DFT results

Calculations on trigonal AsIn3PSb [P3m1, no. 156] with PET-MAD-S 1.6 (machine-learned potential) yield a bulk modulus of 53 GPa.

With PBE, we obtain for cubic SnTe a bulk modulus of 41 GPa. Experimentally, it has a bulk modulus of 45.7 GPa (cubic, single crystal, 80 K, from single-crystal elastic constants).

With LDA, we obtain for cubic ordered Sn0.125Si0.875 [P-43m, no. 215] a bulk modulus of 88 GPa.

With AM05, we obtain for hexagonal Be3La2P4 [P-6m2, no. 187] a bulk modulus of 68 GPa.

With PET-OMat-S (machine-learned potential), we obtain for bcc Ta a bulk modulus of 187 GPa. Experimentally, it has a bulk modulus of 193 GPa.

Calculations on Ca2YInTe5 [P21] with PBE yield a bulk modulus of 31 GPa.

With PBE+D3(BJ), we obtain for rhombohedral SbScSe2Te [R3m, no. 160] a bulk modulus of 38 GPa.

With MACE-MPA-0 (machine-learned potential), we obtain for BaMgSe2 [R-3m] a bulk modulus of 48 GPa.

With PET-OMat-S (machine-learned potential), we obtain for rhombohedral ordered ZnSe0.875Te0.125 [R3m, no. 160] a bulk modulus of 54 GPa.

With PBE+D3(BJ), we obtain for As2Te3 [C2/m] a bulk modulus of 35 GPa. Experiment gives it a bulk modulus of 24 GPa (powder, high-pressure X-ray diffraction).

Calculations on monoclinic Li3S5SeV3 [Cm, no. 8] with PET-OMAD-S (machine-learned potential) yield a bulk modulus of 72 GPa.

Calculations on tetragonal CNa [I41/acd, no. 142] with LDA yield a bulk modulus of 37 GPa.

With rVV10, we obtain for hexagonal BP [P63/mmc, no. 194] a bulk modulus of 70 GPa. In the lab, BP (F-43m) shows a bulk modulus of 169 GPa.

Calculations on cubic AgS [F-43m, no. 216] with PBEsol yield a bulk modulus of 73 GPa.

With MACE-MPA-0 (machine-learned potential), we obtain for orthorhombic As2CoCr [Pmc21, no. 26] a bulk modulus of 113 GPa.

With SevenNet-l3i5 (machine-learned potential), we obtain for monoclinic O7SSi2Sn2 [Cm, no. 8] a bulk modulus of 56 GPa.

Calculations on monoclinic Ag3AuCu2Sn2 [Pm, no. 6] with PET-MAD-S 1.6 (machine-learned potential) yield a bulk modulus of 92 GPa.

With PET-OMAD-S (machine-learned potential), we obtain for trigonal Bi3Ca2Mg4P [P3m1, no. 156] a bulk modulus of 39 GPa.

Calculations on trigonal AlAsB2P2 [P3m1, no. 156] with PBE yield a bulk modulus of 111 GPa.

Calculations on CaB6 [Pm-3m] (on the lattice of LaB6) with AM05 yield a bulk modulus of 153 GPa. Measurements on unstrained CaB6 (Pm-3m) find a bulk modulus of 170 GPa (powder, synchrotron XRD in a diamond anvil cell at room temperature).

Calculations on orthorhombic Cd2HgS2Se [Imm2, no. 44] with Stillinger-Weber (force field) yield a bulk modulus of 59 GPa.

Calculations on tetragonal MgNaSb [P4/nmm, no. 129] with r2SCAN yield a bulk modulus of 29 GPa.

Calculations on InN with PBEsol yield a bulk modulus of 135 GPa. In experiments on it, the bulk modulus is 125 GPa (wurtzite, X-ray diffraction).

With PBE, we obtain for InGaSb2 [P3m1] (on the lattice of InAlSb2) a bulk modulus of 40 GPa.